Computed values

At the HSE06@PBE level, GeSi<sub>5</sub>N<sub>8</sub> in I-4 shows a calculated band gap of 5.26 eV.
According to DFT (PBE), In4PAs3 in I-42m has a calculated band gap of 0.00 eV.
According to DFT (LDA), Ga<sub>2</sub>TeSe in P-6m2 (+2.4% biaxial strain in the (0001) plane, other dimensions held) has a calculated band gap of 0.00 eV. Experimentally, GaTe0.5Se0.5 (alloy, monoclinic, C2/m) has a band gap of 1.8 eV (nanostructure, photoluminescence).
According to DFT (PBE), sodium indate in R-3m (+1.6% biaxial strain in the (0001) plane) has an energy relative to the unstrained cell of 4.880 meV/atom and a mean in-plane stress, positive in tension of 3.851 GPa.
At the SevenNet-0 (machine-learned potential) level, BaAlBO<sub>3</sub>F<sub>2</sub> in P-62c shows an elastic constant C44 of 31.59 GPa.
At the PET-OMat-S (machine-learned potential) level, L11 PtCu (-1% uniaxial strain along [0001]) shows a volume of 13.9 Å³ per atom.
According to HSE06@PBE, InAl2Sb3 in P3m1 (+0.5% uniaxial strain along [0001]) has a calculated band gap of 1.33 eV.
According to MACE-MPA-0 (machine-learned potential), ScInGa2O6 in R3 has an elastic constant C44 of 63.46 GPa, a Poisson's ratio (Hill average) of 0.307, a longitudinal speed of sound in a polycrystal of 6.577 km/s, a transverse speed of sound in a polycrystal of 3.467 km/s and an elastic Debye temperature of 515.8 K.
At the DFT (r2SCAN) level, the gallium aluminum antimonide Ga<sub>4</sub>Al<sub>3</sub>Sb<sub>7</sub> in R3m shows a volume of 29.1 Å³ per atom.
At the DFT (PBEsol) level, the Fe-Co-Ni compound FeCo<sub>3</sub>Ni in Cm shows a volume of 10.5 Å³ per atom.
According to DFT (LDA), the platinum cobalt silicide PtCo<sub>5</sub>Si<sub>3</sub> in Amm2 has a net moment of 0.36 μB per atom.
According to TPSS, HfP<sub>2</sub>S<sub>6</sub> in Fdd2 (-0.5% biaxial strain in the (001) plane) has a calculated smallest direct gap of 2.519 eV.